1. Sn3Sb4 (space group No. 166): r2SCAN+rVV10 K_0 45 GPa
2. LiPdAg3 (space group I4mm): r2SCAN+rVV10 K_0 94 GPa
3. Sr2Mg16Ga (space group No. 160): DFT (r2SCAN) crystal density 2.20 g/cm³, formation energy ΔE_cp relative to the most competing phases 30 meV atom⁻¹, energy of cohesion 1.84 eV/atom, electronic density of states at the Fermi level N(E_F) 0.43 per eV per atom
4. CaCuN (space group No. 131): DFT (r2SCAN) average volume per atom 15.1 Å³/atom
5. Zn8NiTa15N32 (space group No. 5): r2SCANh average volume per atom 11.7 Å³/atom
6. PaCu2Ga2 (space group No. 129): DFT (r2SCAN) K_0 130 GPa
7. EuGaSn (space group No. 194): DFT (r2SCAN) ΔE_f -0.67 eV/atom
8. MgHgZn2S4 (space group I-42m): hybrid DFT (HSE06) average volume per atom 22.0 Å³/atom
9. ordered In0.5Ga0.5N (space group No. 26): HSE06 with spin-orbit coupling where it matters, at 300 K HSE06 density-of-states hole mass m_dh 1.17 m₀
10. LiNiNbO4 (space group P4122): r2SCAN+U average volume per atom 11.0 Å³/atom
11. Ta3Cr3N (space group No. 227): DFT (r2SCAN) crystal density 12.76 g/cm³, formation energy ΔE_cp relative to the most competing phases 40 meV atom⁻¹, energy of cohesion 5.99 eV/atom, electronic density of states at the Fermi level N(E_F) 0.60 per eV per atom
12. ordered HgSe0.5S0.5 (space group No. 152): r2SCAN+rVV10 K_0 25 GPa
13. Y2ZrN3 (space group No. 164): r2SCAN, for its lowest face surface energy 1.27 J/m2, work function Φ 1.74 eV
14. ordered In1.5Al0.5O3 (space group No. 148): hybrid DFT (HSE06) calculated bandgap energy 3.38 eV
15. LaSi3N5 (space group No. 19): r2SCAN+rVV10 elongation of the equilibrium morphology 1.09, particle flatness (Wulff model) 1.004, ⟨γ⟩_Wulff 2.26 J/m2, formation energy E_f of 5 nm NPs -1.329 eV/atom, Wulff crystal sphericity 0.94
16. wurtzite InP (space group P63mc): HSE06 with spin-orbit coupling where it matters, averaged at 300 K, over all directions avg. m_h* at the HSE06 level 0.75 m₀; vs measured: InP (P63mc): hole mass = 0.81 m_e (nanostructure, along c, magneto-photoluminescence up to 29 T)
17. Cd2Sn2SbAs3 (space group No. 5), H_i center: a hydrogen-like model (on r2SCAN+rVV10's band mass) (remark: a hydrogen-like estimate) ionisation energy of the defect's deepest level with respect to the closer band edge 0.00 eV, donor ionisation energy (E_C − E_D) 0.00 eV
18. Ti2TaPt5(011) surface (space group No. 72): DFT (r2SCAN) E_surf 2.24 J/m2
19. Nb5Mo5Si6(51-2) surface (space group No. 8): DFT (r2SCAN) E_surf 2.54 J/m2
20. Mn2FeTaO6 (space group No. 146): r2SCAN+U average volume per atom 11.2 Å³/atom
21. Nb3SnH(102) surface (space group No. 40): DFT (r2SCAN) E_surf 2.07 J/m2
22. orthorhombic Ni4B3, Ga_i center: DFT (r2SCAN) (remark: with one B atom pushed out of its site) relaxation volume of one Ga interstitial 17.9 Å3
23. Pr3Ag4Sn4(121) surface (space group No. 71): DFT (r2SCAN) (remark: on (121), N next to Pr, H to Pr and Sn) kinetic barrier to dissociation of surface-bound NH3 with the r2SCAN meta-GGA 1.41 eV, r2SCAN NH3(g) dissociative chemisorption barrier 0.35 eV, E_TS(NH3 dissociation, r²SCAN) 0.347 eV
24. GeSb3Te6 (space group No. 11): r2SCAN+rVV10 average volume per atom 32.8 Å³/atom